Simulation summary

Formula & Space group & System & Functional & Remark & Result & experiment \\
\hline
Tl$_3$GeF$_7$ & P4/mbm & -0.8% equibiaxial strain in (001) & GGA-PBEsol & - & directionally averaged hole effective mass (harmonic mean) 1.117 m₀; strain energy 0.457 meV/atom; average in-plane stress (tensile positive) -0.300 GPa & - \\
In$_2$SeS & - & two-dimensional crystal, ε$_{biax}$ = +1.5% in plane & GGA-PBE & - & directionally averaged hole effective mass (harmonic mean) 3.402 m₀ & - \\
SnPSe$_3$ & C2/m & - & rev-vdW-DF2 & - & lattice parameter a 6.887 Å; b-axis lattice constant 12.16 Å; unit-cell edge length c 7.127 Å; D$_{calc}$ 4.530 g cm⁻³; average distance from each atom to its closest neighbor 2.382 Å; β (conventional cell) 108.3 ° & SnPSe3 (phase not stated): density = 5.11 g/cm³ (monoclinic) \\
V$_2$SeO$_4$F$_2$ & Imma & - & PBE+U & - & maximum site-projected spin moment 1.900 μB & - \\
Sc$_2$BAlN$_4$ & P4/mmm & - & PET-OMAD-S (machine-learned potential) & - & elastic tensor component C$_{44}$ 157.2 GPa; VRH Poisson's ratio 0.191; isotropic aggregate V$_P$ 9.936 km s⁻¹; transverse acoustic velocity v$_T$ in polycrystalline form 6.141 km s⁻¹; elastic Debye temperature θ$_D$ 950.2 K & - \\
SnSiGe2 & P3m1 & - & GGA-PBE & - & lattice parameter a 4.176 Å; unit-cell edge length c 20.54 Å; D$_{calc}$ 4.690 g cm⁻³; average distance from each atom to its closest neighbor 2.515 Å & - \\
NaMnO2 & P-1 & -0.5% uniaxial strain along [001] & GGA-PBE & - & volume per atom 11 Å³/atom & unstrained NaMnO2 (C2/m): volume = 10.70 Å³/atom (diffraction) \\
W$_3$VS$_7$Se & P3m1 & -1.2% equibiaxial strain in (0001) & LDA & - & total magnetic moment per atom 0.0 μB per atom & - \\
CaBSnN & P4/nmm & - & PET-OMAD-S (machine-learned potential) & without LO-TO splitting & highest-frequency Γ mode without LO–TO splitting 1404 cm-1 & - \\
alpha-Ta2C & P-3m1 & - & SevenNet-0 (machine-learned potential) & without LO-TO splitting & highest-frequency Γ mode without LO–TO splitting 557 cm-1 & - \\
GeSi$_6$C$_7$ & I$\bar{4}$m2 & -2% equibiaxial strain in (100) & GGA-PBE & - & volume per atom 10 Å³/atom & - \\
Ag2AlGaSe4 & I-4 & - & LDA & - & elastic tensor component C$_{13}$ 57.80 GPa; elastic tensor component C$_{33}$ 78.81 GPa; elastic tensor component C$_{44}$ 25.95 GPa; VRH Poisson's ratio 0.362; isotropic aggregate V$_P$ 4.128 km s⁻¹; transverse acoustic velocity v$_T$ in polycrystalline form 1.919 km s⁻¹ & - \\
SnGeSi$_{10}$ & Cm & - & GFN1-xTB (tight binding) & - & volume per atom 23 Å³/atom & - \\
Pb$_3$Hf$_2$SnO$_9$ & P3m1 & - & HSE06@PBE & - & calculated E$_{gap}$ 4.2 eV & - \\
Tm$_4$NiGa$_6$Sn$_6$ & Im$\bar{3}$m & - & GGA-PBE & - & volume per atom 22 Å³/atom & - \\
ZrTaNbN$_3$ & Amm2 & [100] axis strained uniaxially by +0.75% & GGA-PBEsol & - & lattice parameter a 5.559 Å; b-axis lattice constant 3.007 Å; unit-cell edge length c 15.64 Å; D$_{calc}$ 10.34 g cm⁻³; average distance from each atom to its closest neighbor 2.193 Å; shortest Zr nearest-neighbour distance 2.245 Å & - \\
InAlPAs & R3m & -1% equibiaxial strain in (0001) & GGA-PBEsol & - & lattice parameter a 4.034 Å; unit-cell edge length c 20.21 Å; D$_{calc}$ 4.332 g cm⁻³; average distance from each atom to its closest neighbor 2.462 Å; shortest In nearest-neighbour distance 2.546 Å; maximum first-shell bond length around indium 2.557 Å & - \\
2H-AlP & - & - & GGA-PBE & - & D$_{calc}$ 2.307 g cm⁻³; average distance from each atom to its closest neighbor 2.382 Å; lattice parameter a 3.886 Å; unit-cell edge length c 6.380 Å; avg. NN distance at the Al site (4 neighbors) 2.384 Å & AlP (F-43m): density = 2.424 g/cm³ \\
TiMoC$_2$ & R$\bar{3}$m & - & GGA-PBEsol & - & near-Fermi-level density of states (DOS, window half-width ≈ 0.2 eV) 0.327 states/eV per atom; average band velocity magnitude at E$_F$ 5.354 10⁵ m/s & - \\
Ta$_2$CGe & R$\bar{3}$m & - & GGA-PBEsol & - & D$_{calc}$ 13.04 g cm⁻³; average distance from each atom to its closest neighbor 2.324 Å; lattice parameter a 3.150 Å; avg. NN distance at the Ge site (12 neighbors) 2.978 Å & - \\
Ti$_{12}$In$_2$TlSn & P$\bar{6}$m2 & [0001] axis strained uniaxially by +0.75% & PET-MAD-S 1.6 (machine-learned potential) & - & volume per atom 18 Å³/atom & - \\
NbV$_2$Ge$_2$ & P4/mbm & - & GGA-PBE & - & total magnetic moment per atom 0.0 μB per atom & - \\
Mo2AlC MAX phase & P63/mmc & at 3 GPa & GGA-PBE & - & lattice parameter a 3.007 Å; unit-cell edge length c 13.44 Å; D$_{calc}$ 7.286 g cm⁻³; average distance from each atom to its closest neighbor 2.276 Å; avg. NN distance at the Mo site (3 neighbors) 2.112 Å & - \\
Li2MgSn & Fm-3m & - & GGA-PBE & - & D$_{calc}$ 3.495 g cm⁻³; average distance from each atom to its closest neighbor 2.893 Å; lattice parameter a 6.681 Å; avg. NN distance at the Sn site (8 neighbors) 2.893 Å & a = 6.764 Å \\
WReTe$_4$ & P$\bar{6}$m2 & - & optB88-vdW & - & near-Fermi-level density of states (DOS, window half-width ≈ 0.2 eV) 0.596 states/eV per atom & - \\
Re1 S4 V1 & P$\bar{3}$m1, trigonal & - & PBE+D3(BJ) & - & near-Fermi-level density of states (DOS, window half-width ≈ 0.4 eV) 0.687 states/eV per atom; spin polarization P close to the Fermi level -6.20 %; maximum site-projected spin moment 0.540 μB & - \\
VMoSe$_3$Te & - & two-dimensional crystal & WC & - & near-Fermi-level density of states (DOS, window half-width ≈ 0.2 eV) 0.710 states/eV per atom & - \\
TiWO$_5$ & Amm2 & -3.6% (001) biaxial strain, out-of-plane dimension fixed & PET-OMat-S (machine-learned potential) & - & strain energy 66.95 meV/atom; average in-plane stress (tensile positive) -24.11 GPa & - \\
BaAg$_2$SnS$_4$ & I222 & +1% (001) biaxial strain, out-of-plane dimension fixed & GGA-PBEsol & - & strain energy 1.474 meV/atom; average in-plane stress (tensile positive) 1.058 GPa & - \\
Cd4SSeTe2 & R3m & - & MACE-MPA-0 (machine-learned potential) & - & shear modulus (VRH average) 12.94 GPa; polycrystalline Young's modulus (Hill) 34.88 GPa; elastic tensor component C$_{11}$ 59.66 GPa; elastic tensor component C$_{12}$ 29.12 GPa; elastic tensor component C$_{13}$ 24.87 GPa; elastic tensor component C$_{33}$ 66.47 GPa & - \\
CdZnSn2O6 & R3 & -1% biaxial strain in the (0001) plane & GGA-PBE & - & volume per atom 13 Å³/atom & - \\
K$_2$AgCoF$_6$ & Fm$\bar{3}$m & +1% (001) biaxial strain, out-of-plane dimension fixed & GGA-PBE & doubtful: the cells may differ in a second way, such as a distortion that only some of them made, so their differences needn't come from the stated change & near-Fermi-level density of states (DOS, window half-width ≈ 0.2 eV) 0.727 states/eV per atom; spin polarization P close to the Fermi level -58.35 %; maximum site-projected spin moment 2.797 μB; strain energy -4.516 meV/atom; average in-plane stress (tensile positive) 0.809 GPa & - \\